First-principles data

Within r²SCAN, rhombohedral MoY3O6 (R-3) is found to have a volume of 14 Å³ per atom. Au3Zn (P-6m2) was studied in HSE12s (remark: without LO-TO splitting), where its highest-frequency Γ mode without LO–TO splitting equals 192 cm-1. Ca4AsSe2Cl (I4/mmm) was studied in vdW-DF, where its volume equals 28 Å³ per atom. Ca2Pd3Si (R-3m) (-1% biaxial strain in the (11-20) plane) was studied in optPBE-vdW, where its D(E) averaged from about 0.2 eV below to about 0.2 eV above E_F equals 0.318 states/eV per atom, its strain energy per atom equals 2.210 meV per atom and its mean biaxial stress (tension positive) equals -1.906 GPa. Within LDA+U, tetragonal AgPdHf2 (P4/mmm) (cell parameters taken from Lu2PdAg) is found to have a theoretical bandgap energy of 0.0 eV. Within r²SCAN, rhombohedral TaKF6 (R-3m) (remark: without LO-TO splitting) is found to have a highest-frequency Γ mode without LO–TO splitting of 693 cm-1. Within HSEsol, PbSb2O6 (C2/m) is found to have a theoretical minimum direct energy gap of 3.744 eV, a m_h* (harmonic average over directions) of 1.124 m_e, a modulus of rigidity (Hill average) of 47.53 GPa, a Young's modulus E in the Hill approximation of 122.8 GPa, a ν_VRH of 0.292 and a polycrystalline longitudinal sound velocity of 4.882 km/s. Within DFT-LDA, rhombohedral GaCdAsSe (R3m) (cell parameters taken from CdInAsSe) (remark: without LO-TO splitting) is found to have a highest-frequency Γ mode without LO–TO splitting of 214 cm-1. trigonal Nb2TaSi2C5 (P3m1) was studied in r2SCAN+D3(BJ)-ATM, where its D(E) averaged from about 0.2 eV below to about 0.2 eV above E_F equals 0.298 states/eV per atom. trigonal ordered Ga0.25Al0.75N (P3m1) was studied in GGA-PBEsol, where its lowest zone-center optical phonon frequency (negative if imaginary) equals 129.7 cm-1, its directionally averaged lattice thermal conductivity κ_L at 300 K equals 147.6 W m⁻¹ K⁻¹, its 300 K lattice thermal conductivity (LTC) transverse to the c axis equals 182.0 W m⁻¹ K⁻¹, its lattice contribution to the c-axis thermal conductivity at 300 K equals 78.72 W m⁻¹ K⁻¹ and its average lattice thermal conductivity of the isotopically pure crystal at 300 K equals 153.2 W m⁻¹ K⁻¹. Within r2SCAN-L, tetragonal ordered Ir3Si0.5Ge0.5 (I-42m) is found to have a volume of 14 Å³ per atom. La2AsSe (P4/mmm) was studied in PET-OMAD-S (machine-learned potential), where its single-crystal elastic constant C44 equals 5.99 GPa, its ν_VRH equals 0.377, its polycrystalline longitudinal sound velocity equals 3.958 km/s, its isotropic aggregate V_S equals 1.762 km/s and its θ_D from elastic constants equals 194.4 K. Within HSE, orthorhombic Al4Sb3Se (Pmm2) (remark: without LO-TO splitting) is found to have a highest-frequency Γ mode without LO–TO splitting of 340 cm-1. tetragonal Sc2CaSe4 (I422) was studied in r²SCAN, where its electron effective mass m* equals 1.03 m_e. Rb2K3AuO2Te (Pmm2) was studied in r²SCAN, where its lowest zone-center optical phonon frequency (negative if imaginary) equals 50.17 cm-1, its mean high-frequency relative permittivity equals 3.176 and its static refractive index n(0) averaged over directions equals 1.782. tetragonal Rh2YB2C (I4/mmm) was studied in DFT-LDA (remark: doubtful: it includes the strain energy of another functional's geometry), where its heat of formation equals -0.6 eV/atom. InSbS3 (C2/m) (-1% biaxial strain in the (100) plane) was studied in rVV10, where its strain energy per atom equals 1.515 meV per atom and its mean biaxial stress (tension positive) equals -0.971 GPa. tetragonal CuSn2ZrN (P4/mmm) was studied in mBEEF, where its volume equals 19 Å³ per atom. Within optB86b-vdW, ZnAt2 (P42/nmc) is found to have a heat of formation of -0.6 eV/atom. Zr2Co (I4/mmm) was studied in r²SCAN, where its heat of formation equals -0.2 eV/atom. In the lab, Zr2Co (I4/mcm) shows a formation enthalpy of -79.19 kJ/mol (298 K, direct synthesis calorimetry). Au3TaTe4 (P-43m) was studied in r²SCAN, where its volume equals 31 Å³ per atom. Within HSE, trigonal CrAu2O2 (P-3m1) (ε_biax = +1% in the (0001) plane, all other strains zero) is found to have a theoretical bandgap energy of 0.0 eV. Mg2ScGe (P4/mmm) was studied in PET-OMat-S (machine-learned potential), where its B_0 equals 59 GPa. Within PET-MAD-S 1.6 (machine-learned potential), tetragonal Ir2Zr2La (I4/mmm) is found to have a lowest zone-center optical phonon frequency (negative if imaginary) of 58.55 cm-1. Within HSE06+D3, triclinic H3S2 (P1) (under 1.5 GPa) is found to have a volume of 14 Å³ per atom. Within HISS, BaScSiF (P4/nmm) (+0.75% biaxial strain in the (100) plane) (remark: without LO-TO splitting) is found to have a highest-frequency Γ mode without LO–TO splitting of 327 cm-1. Within GGA-PBEsol, BaNiSnGe2 (I4mm) is found to have a heat of formation of -0.5 eV/atom. Within r2SCAN+SOC, trigonal Ti2TaN3 (P31m) is found to have a heat of formation of -1.3 eV/atom. tetragonal AlBAs2 (P-4m2) (ε_biax = -3% in the (100) plane, all other strains zero) was studied in rMGGAC, where its theoretical minimum direct energy gap equals 0.801 eV. Within r²SCAN, cubic Sc2CdO4 (Fd-3m) is found to have a heat of formation of -3.1 eV/atom. AuAg2Zn (P4/mmm) was studied in r²SCAN, where its density ρ equals 12.01 g/cm³, its mean nearest-neighbour (NN) spacing equals 2.804 Å, its unit-cell edge length a equals 3.966 Å, its c lattice constant equals 4.202 Å and its mean Ag-site bond distance (CN = 12) equals 2.861 Å. trigonal ZnPb5Se2Te4 (P3m1) was studied in r2SCAN+SOC, where its volume equals 40 Å³ per atom.